Q: What does DFT-HSE06 give for tetragonal BaAu2S2 (space group I41/amd)?
A: The calculated minimum vertical gap between the valence and conduction bands is 2.56 eV and the calculated energy gap including spin-orbit interaction is 2.45 eV.
Experiment gives BaAu2S2 (I41/amd) a band gap of 2.49 eV.

Q: What does DFT-HSE06 give for cubic Sm3Cu3Sb4 (space group I-43d) (remark: 4f levels left out)?
A: The calculated minimum vertical gap between the valence and conduction bands is 0.60 eV.

Task: estimate the DFT-HSE06 result for tetragonal Zr3SnO8 (space group I-42m).
Answer: calculated minimum vertical gap between the valence and conduction bands 5.58 eV

Task: estimate the DFT-HSE06 result for ScSbO4 (space group C2/c).
Answer: calculated minimum vertical gap between the valence and conduction bands 4.59 eV, D_calc 5.70 g/cm³ and energy above the convex hull of competing phases 79 meV/atom

Q: What does DFT-HSE06 give for Cs2Zn3S4 (space group Ibam)?
A: The calculated minimum vertical gap between the valence and conduction bands is 3.99 eV.

Task: estimate the DFT-HSE06 result for rhombohedral BiSb3Te6 (space group R3m).
Answer: calculated minimum vertical gap between the valence and conduction bands 0.54 eV and calculated energy gap including spin-orbit interaction 0.12 eV
When BiSb3Te6 (alloy, R-3m) is measured, the band gap is 0.17 eV (FTIR absorption edge).

Q: What does DFT-HSE06 give for orthorhombic BaTm2ZnO5 (space group Pnma) (remark: 4f levels left out)?
A: The calculated minimum vertical gap between the valence and conduction bands is 4.75 eV and the calculated energy gap including spin-orbit interaction is 4.74 eV.

Q: What does DFT-r2SCAN give for trigonal CaMg2Bi2 (space group P3m1)?
A: The calculated minimum vertical gap between the valence and conduction bands is 0.18 eV.

Task: estimate the DFT-HSE06 result for orthorhombic Mg2GeSiN4 (space group Pmn21).
Answer: calculated minimum vertical gap between the valence and conduction bands 4.00 eV and calculated energy gap including spin-orbit interaction 4.00 eV

Q: What does DFT-HSE06 give for tetragonal Hg4CdTe4Se (space group I-4)?
A: The calculated minimum vertical gap between the valence and conduction bands is 0.21 eV.

Q: What does DFT-HSE06 give for 2H-MoSe2?
A: The calculated minimum vertical gap between the valence and conduction bands is 1.82 eV and the calculated energy gap including spin-orbit interaction is 1.37 eV.
In experiments on it, the smallest direct gap is 1.47 eV (single crystal, optical absorption) and the band gap is 1.1 eV (n-type).

Task: estimate the DFT-HSE06 result for La4MgTi3O12 (space group P-1).
Answer: calculated minimum vertical gap between the valence and conduction bands 1.84 eV, D_calc 6.16 g/cm³ and energy above the convex hull of competing phases 3 meV/atom